Calculations on potassium hexabromoselenate in Fm3̄m, #225 with DFT-PBE (remark: doubtful) yield a m_h* (harmonic average over directions) of 1.155 m_0.
Calculations on Ag₂SiTeO₆ in R3, #146 (ε_biax = +2.4% in the (0001) plane) with HSE06@PBE (remark: doubtful: the step to a band edge, which was taken from another method's bands, may not hold here) yield a calculated E_g^dir of 1.855 eV.
Calculations on ordered Zr₀.₅Ti₀.₅Si in P2₁/m, #11 (ε_biax = -1% in the (100) plane) with DFT-PBE yield a unit-cell edge length a of 5.210 angstrom, a lattice constant b of 3.686 angstrom, a c of 6.743 angstrom, a D_calc of 5.008 g/cm^3, an average distance from each atom to its closest neighbor of 2.538 angstrom and a shortest bond length from Ti to its first coordination sphere of 2.594 angstrom.
Calculations on Ag2CuSn in P-6m2 (at 12 GPa) with DFT-PBEsol yield a D(E) averaged from about 0.2 eV below to about 0.2 eV above E_F of 0.307 states/eV per atom.
With vdW-DF-cx, we obtain for SnGeSi3 in Cm an average electron effective mass of 0.23 m_0.
With DFT (LDA), we obtain for BeMg₃O₄ in P3m1, #156 (remark: doubtful: it includes the strain energy of another functional's geometry) a heat of formation of -3.0 eV/atom.
With EAM (force field), we obtain for Fe₅Pt₃Ni₂ in P4/mmm, #123 (ε_biax = -1.5% in the (100) plane) a volume per atom of 12 Å³/atom.
Calculations on CsMnP in P4/nmm, #129 (spin-restricted) with MS2 (remark: doubtful: it includes the strain energy of another functional's geometry) yield an energy relative to the FM-initialized state of 465.9 meV per Mn atom.
With DFT-PBEsol, we obtain for Ga₂AlBAs₄ in P3m1, #156 (uniaxially strained by -4.5% along [11̄00]) a unit-cell edge length a of 3.721 angstrom, a c of 12.87 angstrom, a D_calc of 4.979 g/cm^3, an average distance from each atom to its closest neighbor of 2.277 angstrom, a shortest bond length from Ga to its first coordination sphere of 2.364 angstrom and a d_max from Ga to its first coordination shell of 2.447 angstrom.
Calculations on Ga₂AlP₂Sb in P3m1, #156 with BLYP (remark: doubtful: it includes the strain energy of another functional's geometry) yield a heat of formation of -0.4 eV/atom.
Calculations on lanthanum yttrium oxide in P3m1, #156 with DFT-PBEsol (remark: without LO-TO splitting) yield a highest-frequency Γ mode without LO–TO splitting of 492 1/cm.
With DFT-PBEsol, we obtain for GeSc₂Se₂Te₂ in I4̄m2, #119 (uniaxially strained by +2% along [100]) (remark: doubtful: the gap is so narrow that the bands may be crossed or inverted) a calculated E_g^dir of 0.228 eV.
With PET-OMat-S (machine-learned potential), we obtain for a sheet of iron(II) selenide (in-plane strain: -0.8%, biaxial) (remark: without LO-TO splitting) a highest-frequency Γ mode without LO–TO splitting of 322 1/cm.
With DFT-PBEsol, we obtain for hcp Zn in P63/mmc a resistivity–mean free path product in the basal plane of 9.901 10⁻¹⁶ Ω m² and a product of resistivity and electron mean free path along the c direction of 6.842 10⁻¹⁶ Ω m².
With HSEsol, we obtain for cesium scandium molybdate in P3̄m1, #164 (+1% [11̄00] uniaxial strain, lateral dimensions fixed) a calculated E_g^dir of 5.065 eV.
Calculations on L10 titanium aluminide with SevenNet-0 (machine-learned potential) yield a bulk modulus B of 112 GPa. When TiAl (γ, P4/mmm) is measured, the bulk modulus is 110 GPa (298 K).
With DFT-PBE, we obtain for tantala in Pmmn, #59 (remark: doubtful: it includes the strain energy of another functional's geometry) a total energy with respect to the C2/m structure of -24.94 meV per atom.
Calculations on Cd4SeTe3 in R3m with DFT-PBEsol yield a heat of formation of -0.4 eV/atom.
With PBE+D3(BJ), we obtain for ReMoS₂Te₂ in P3m1, #156 (ε_biax = +2% in the (0001) plane) a volume per atom of 20 Å³/atom.
With DFT (LDA), we obtain for Cd₃TeS₂ in Cmc2₁, #36 (uniaxially strained by +2.4% along [100]) a volume per atom of 27 Å³/atom.
Calculations on ordered Zn₀.₅Cd₀.₅Te in P3m1, #156 (uniaxially strained by -2.25% along [112̄0]) with DFT-PBE yield an average electron effective mass of 0.06 m_0.
With PBE+D3(BJ), we obtain for ordered AlSe₀.₇₅S₀.₂₅ in Pm, #6 a calculated E_g^dir of 1.218 eV.
Calculations on IrRh₂NiAl₄ in Pmm2, #25 with SevenNet-l3i5 (machine-learned potential) yield a frequency of the lowest Γ-point optical mode (negative values denote imaginary frequencies) of 54.95 1/cm.
With DFT-PBE, we obtain for TaVGe₂Si₂ in Cm, #8 a heat of formation of -0.2 eV/atom.
Calculations on AgInBi in Imm2 (+2% uniaxial strain along [010]) with DFT-r2SCAN yield a D(E) averaged from about 0.2 eV below to about 0.2 eV above E_F of 0.394 states/eV per atom, an average Fermi velocity of 10.30 10⁵ m/s and a uniaxial stress (tension positive) of 0.646 GPa.
With DFT-PBE, we obtain for Lu₃V₈Ru₃Ga in Pm3̄m, #221 a volume per atom of 16 Å³/atom.
With rigid-ion Morse (force field), we obtain for CoZnO₂ in P3m1, #156 (ε_biax = +1.5% in the (0001) plane) (remark: not the ground state) a volume per atom of 12 Å³/atom.
With DFT (LDA), we obtain for cubic perovskite lanthanum cobaltite (external pressure of 10 GPa) (remark: doubtful: the result may owe much to the strain of another method's geometry) a magnetic moment of 0.2 μB/atom. Experimentally, LaCoO3 (perovskite, pseudocubic) has a saturation moment per atom of 0.7 μB (10 K, per Co, at 25 kOe in plane; epitaxial film, tensile-strained on SrTiO3/Si(100), SQUID magnetometry).
Calculations on KAuS in Cmcm (-1.6% uniaxial strain along [001]) with DFT-PBEsol yield a calculated energy band gap of 1.9 eV.
Calculations on ordered AlTe₀.₅Se₀.₅ in R3m, #160 with DFT (LDA) (remark: doubtful) yield an average electron effective mass of 0.37 m_0.
With DFT-PBE, we obtain for LaCrGe₃ in P6₃/mmc, #194 (uniaxially strained by +3% along [112̄0]) a D(E) averaged from about 0.2 eV below to about 0.2 eV above E_F of 0.392 states/eV per atom, a DOS spin polarization near E_F of -36.16 %, a largest single-site spin moment (m_max) of 1.585 μ_B, an energy relative to the unstrained structure of 8.534 meV per atom and a uniaxial stress (tension positive) of 4.775 GPa. As measured, unstrained LaCrGe3 (hexagonal perovskite, P63/mmc) has an ordered moment of 1.4 μB (for Cr, 5 K, neutron powder diffraction).
With DFT-PBEsol, we obtain for PbBi₂RuO₆ in Pmm2, #25 a heat of formation of -0.9 eV/atom.